Simulation summary

According to LDA, a (010) film of CaTe3Y2 (about 9 Å thick) has an E_vac − EF of 3.07 eV.
According to PBEsol, RbLiH2Cl4 in I222 has an elastic Debye temperature θD of 202.1 K.
At the r²SCAN level, monoclinic Pd4PtTa2(100) surface in C2/m (4.4 Å film) (remark: doubtful) shows a D(E) averaged from about 0.2 eV below to about 0.2 eV above EF of 0.554 states/eV per atom.
According to PBEsol, monoclinic CuNiZr2(001) surface in P21/m (11.9 Å film) has a surface formation energy of 2.15 J/m².
At the PBEsol level, a neutral Cu vacancy (4-fold site) in Ca3Cu3Zn8 in C2/m (28-atom cell, from the pure elements) shows a formation energy E_f of 0.65 eV.
According to TASK, Cl_{Cu}^{×} in bandylite (BClCuH4O4) (44-atom cell) (remark: doubtful) has a total spin moment per cell of 4 μ_B.
According to HSE06, trigonal BGa2Mg3Ru3 in P31m has a D(E) averaged from about 0.4 eV below to about 0.4 eV above EF of 0.303 states/eV per atom.
According to PBEsol, V_{S}^{×} (site 2 of 2) in rhombohedral C3NS4Y8 in R-3m (32-atom cell) has a D(E) averaged from about 0.4 eV below to about 0.4 eV above EF of 0.238 states/eV per atom.
At the r²SCAN level, Sc_{Zr} (13-fold site) in hexagonal CoIn2Zr6 in P-62m (1 in 18) shows a lattice parameter a of 8.102 Å, a lattice constant c of 3.410 Å, an average distance from the impurity site to the 13 nearest atoms of 3.235 Å and an atomic volume change ΔΩ/Ω0 of 0.174 %.
According to r2SCAN+D3(BJ), a neutral Te vacancy in ZrNbSe2Te2 in P2/m (24-atom cell) has a D(E) averaged from about 0.4 eV below to about 0.4 eV above EF of 0.505 states/eV per atom.
According to HSEsol, tetragonal AgAl2CuTe4(100) surface in I-42m (9.1 Å film) has a theoretical lowest direct band-gap energy E_dir of 1.461 eV.
At the r²SCAN level, La_{Ba}^{×} in tetragonal BaCa2LaNi in P4/mmm (30-atom cell, from the pure elements) shows a formation energy E_f of 0.31 eV.
According to r²SCAN, Al_{Y}^{×} in orthorhombic Al3RhSc2Si2Y in Amm2 (36-atom cell, from the pure elements) has a formation energy E_f of 2.47 eV.
According to PBEsol, Cu_{i}^{×} in monoclinic GaInN2 in Cc (32-atom cell) has a theoretical largest energy gap near the Fermi level of 0.482 eV and a theoretical gap between the highest occupied and lowest unoccupied levels of 0.000 eV. In experiments on In0.5Ga0.5N (alloy, wurtzite, P63mc), the band gap is 1.75 eV (film, 295 K, optical absorption).
According to HSE06, monoclinic Cu2GeS3 has an avg. distance from Ge to its 4 NNs of 2.252 Å.
At the HSE06 level, monoclinic CdGa2GeO6 in C2/c shows a theoretical bandgap energy of 3.50 eV.
According to PBEsol, V_{Si}^{×} (site 4 of 6) in triclinic Ge2Si3Sn in P1 (48-atom cell, from the pure elements) (remark: doubtful: a label or description may not fit the structure that was computed) has a formation energy E_f of 1.19 eV.
According to PET-OMat-S (machine-learned potential), orthorhombic Bi2HfV3 in Cmcm has a mean atomic volume of 20.7 Å³ per atom.
According to HSE06, N_{O} (site 2 of 2) in monoclinic AsCuO4 in C2/c (12.5% N) has a lattice parameter a of 7.729 Å, a b of 5.951 Å, a lattice constant c of 7.323 Å, an average distance from the impurity site to the 2 nearest atoms of 1.836 Å and an atomic volume change ΔΩ/Ω0 of 0.418 %.
According to PET-OMat-S (machine-learned potential), tetragonal CuInPd2(100) surface in I4/mmm (8.1 Å film) has a surface formation energy of 1.23 J/m².
According to PBEsol, monoclinic InPt2SbSr(010) surface in P21/m (4.5 Å film) has a D(E) averaged from about 0.2 eV below to about 0.2 eV above EF of 0.470 states/eV per atom.
According to PBEsol, tetragonal Ge5N8Zr in I-4 (remark: doubtful: the cell and its end members may not have kept one structure) has an E_mix (ref. Zr3N4 and Ge3N4, both I-43d) of 101.5 meV/atom.
At the PBEsol level, the (100) surface of WMo2Ge6 in Fmmm (4.7 Å film) shows a surface formation energy of 1.82 J/m².
According to r²SCAN, Rh_{Co} in rhombohedral CoCuF6 in R-3 (1 in 4) (remark: doubtful: the cells may differ in a second way, such as a distortion that only some of them made, so their differences needn't come from the stated change) has a D(E) averaged from about 0.4 eV below to about 0.4 eV above EF of 0.250 states/eV per atom and a spin polarization near EF of -83.39 %.